First-principles data

beta-TeO3, uniaxial strain ∥ [0001]: +3%, transverse dimensions constant
functional: M06-SX
computed band gap: 2.99 eV
observed: unstrained TeO3 (R-3c): band gap = 3.1 eV (reanalysis of a published diffuse reflectance spectrum)

MgZn4S3Se2 (R3m), +3.6% uniaxial strain along [1-100]
functional: PBEsol+D3(BJ)
volume: 21.3 Å³/atom

Na2TlTaSe4 (I-42m)
functional: MACE-MPA-0 (machine-learned potential)
remark: without LO-TO splitting
top optical phonon: 261 cm-1

Hf2V3Pt (R-3m), +0.75% [0001] uniaxial strain
functional: r2SCAN
remark: without LO-TO splitting
top optical phonon: 325 cm-1

Al2CO (P-4m2), +1% (001) biaxial strain
functional: HSE06
computed smallest direct gap: 2.457 eV

LuNbSi (P4/nmm), keeping the YNbSi lattice
functional: PBEsol
density of states within about 0.2 eV of the Fermi level: 0.982 states/eV per atom

Sc2Zr2Ag (I4/mmm)
functional: PBEsol
resistivity times mean free path, ρλ (in the basal plane): 9.841 10⁻¹⁶ Ω m²
resistivity times mean free path, ρλ (along c): 15.48 10⁻¹⁶ Ω m²
Poisson's ratio (Hill average): 0.325
longitudinal speed of sound in a polycrystal: 4.675 km/s
transverse speed of sound in a polycrystal: 2.380 km/s
elastic Debye temperature: 286.9 K

ScBN2 (P2/m)
functional: PET-OMat-S (machine-learned potential)
lowest optical phonon at the zone centre (negative if imaginary): -473.3 cm⁻¹

Pt2Cu3 (R-3m), +1.2% (0001) biaxial strain
functional: SevenNet-l3i5 (machine-learned potential)
energy relative to the unstrained cell: 4.192 meV/atom
mean in-plane stress, positive in tension: 3.998 GPa

CoV2O6 (C2/m)
functional: rMS-RPBEl
net moment: 0.33 μB/atom
observed: saturation moment per atom = 0.5 μB (powder, in a saturating field, 2 K, SQUID-VSM)

Hf2S3Se (C2/m)
functional: rVV10
energy of formation: -1.58 eV/atom

β-AuSe, +1% [001] uniaxial strain
functional: r2SCAN+D3(BJ)-ATM+SOC
volume: 23.9 Å³/atom
observed: unstrained AuSe (C2/m): volume = 23.02 Å³/atom (diffraction)

hexagonal BN, [1-100], [0001] shear strain component = +1.5%
functional: r2SCAN
computed band gap: 4.80 eV
observed: unstrained BN (hexagonal, P63/mmc): band gap = 5.8 eV (298 K)

Rh2PdGa (I4/mmm)
functional: r2SCAN
resistivity from phonons at 300 K (in the basal plane): 50.93 μΩ cm
resistivity from phonons at 300 K (along c): 58.31 μΩ cm
electron-phonon coupling constant λ: 0.846
electrons' mean free path at 300 K: 2.428 nm

KInSe2 (P-3m1)
functional: RPA@r2SCAN
energy of formation: -1.03 eV/atom

VMo5 (Cmmm)
functional: HSE06
energy of formation: -0.09 eV/atom